Computed values

wz-AlN:Mg,Ta with 16.7% Mg and 8.33% Ta as percentages of all cation sites, (0001) film at +1% biaxial strain, one quasi-random Al36Mg8Ta4N48 cell; PBEsol (remark: not checked against measurements); lattice constant a: 3.221 angstrom; lattice constant c: 4.985 angstrom
orthorhombic Hf5 P7 Pd9 in No. 38, axes a < c < b; r2SCAN; a: 3.770 angstrom; cell length b: 26.532 angstrom; lattice parameter c: 6.521 angstrom; vs experiment: a = 3.776, b = 26.382, c = 6.5 Å (diffraction, on the paper's own axes)
LiIrAl2 in Fm-3m; RPBE; a: 6.0797 angstrom; vs experiment: a = 6.006 Å (diffraction)
h-BN-like AlN with 8.33% Gd substitution on the cation sublattice, layers constrained to be planar, clamped to the wurtzite phase's (0001) plane at -1% biaxial strain, one quasi-random Al44Gd4N48 cell; LDA (remark: not checked against measurements); lattice constant a: 3.120 angstrom; lattice constant c: 4.550 angstrom
Y-doped, O-deficient anatase TiO₂ (2 Y_Ti + 1 V_O in 12 f.u.), lowest arrangement found, stress-free, space group P1, the ideal anatase cell's axes a ≤ b; r2SCAN+rVV10 (remark: not checked against measurements); a: 3.792 angstrom; b-axis length: 3.860 angstrom; lattice parameter c: 10.033 angstrom; cell volume divided by the number of formula units: 36.72 Å³; largest deviation of α, β or γ from 90°: 0.4 °
Nb5Ga13 in Cmmm, axes c < a < b; r2SCAN; a: 3.768 angstrom; cell length b: 40.385 angstrom; lattice parameter c: 3.758 angstrom; vs experiment: a = 3.778, b = 40.335, c = 3.778 Å (diffraction, on the paper's own axes)
zinc-doped Hf₀.₅Zr₀.₅O₂ in the polar Pca2_1 phase, Zn on 3.12% of cation sites with compensating V_O on 1.56% of O sites, stress-free, one quasi-random Zr16Hf15ZnO63 cell; HSE06 (remark: not checked against measurements); lattice constant a: 5.251 angstrom; b-axis lattice constant: 5.045 angstrom; lattice constant c: 5.084 angstrom
aluminum-doped HfO₂ in the polar Pca2_1 phase, Al on 6.25% of cation sites with compensating V_O on 1.56% of O sites, (111) film at -2% biaxial strain, one quasi-random Hf30Al2O63 cell; PBEsol (remark: not checked against measurements; the polar phase is strongly distorted); lattice constant a: 5.197 angstrom; b-axis lattice constant: 5.004 angstrom; lattice constant c: 5.022 angstrom
wurtzite Al0.75Sc0.25N with B on 8.33% of the cation sites, stress-free, one quasi-random Al32Sc12B4N48 cell; PBEsol (remark: not checked against measurements); lattice constant a: 3.211 angstrom; lattice constant c: 4.950 angstrom
cubic In2 Li1 Ru1 in No. 225; r2SCAN; a: 6.4656 angstrom; vs experiment: a = 6.439 Å (diffraction)
polar orthorhombic HfO₂ (No. 29) with 3.12% of the anions replaced by N and 1.56% of the O sites vacant to balance charge, (111) film at 0% biaxial strain, Hf32O61N2 cell; r2SCAN+rVV10 (remark: not checked against measurements); lattice constant a: 5.237 angstrom; b-axis lattice constant: 5.020 angstrom; lattice constant c: 5.061 angstrom
Ruddlesden-Popper phase Sr₃Ti₂O₇ with 1 Ca substituted for Sr in a cell of 2 formula units, stress-free, space group P1, the ideal Ruddlesden-Popper cell's axes a ≤ b; LDA (remark: not checked against measurements); a: 3.845 angstrom; b-axis length: 3.847 angstrom; lattice parameter c: 19.832 angstrom; cell volume divided by the number of formula units: 146.67 Å³; average cation–anion–cation bond angle between linked octahedra: 172.2 °; largest deviation of α, β or γ from 90°: 0.2 °
polar orthorhombic (Pca21) ZrO2 with La on 6.25% of the cation sites and Ta on 6.25% of the cation sites, stress-free, one quasi-random Zr28La2Ta2O64 cell; HSE06 (remark: not checked against measurements); lattice constant a: 5.293 angstrom; b-axis lattice constant: 5.093 angstrom; lattice constant c: 5.116 angstrom
Lu-substituted wurtzite AlN (16.7% cation-site substitution), (0001) film at +3% biaxial strain, one quasi-random Al40Lu8N48 cell; r2SCAN+rVV10 (remark: not checked against measurements); lattice constant a: 3.303 angstrom; lattice constant c: 4.912 angstrom
w-Al₀.₆₇Sc₀.₃₃N:(Ca,O) with Ca substituting 8.33% of cations and O substituting 8.33% of anions, stress-free, one quasi-random Al28Sc16Ca4N44O4 cell; HSE06 (remark: not checked against measurements); lattice constant a: 3.316 angstrom; lattice constant c: 5.029 angstrom
Be-doped, O-deficient anatase TiO₂ (1 Be_Ti + 1 V_O in 12 f.u.), lowest arrangement found, stress-free, space group Cm, the ideal anatase cell's axes a ≤ b; PBEsol (remark: not checked against measurements); a: 3.678 angstrom; b-axis length: 3.780 angstrom; lattice parameter c: 9.728 angstrom; cell volume divided by the number of formula units: 33.80 Å³; largest deviation of α, β or γ from 90°: 1.5 °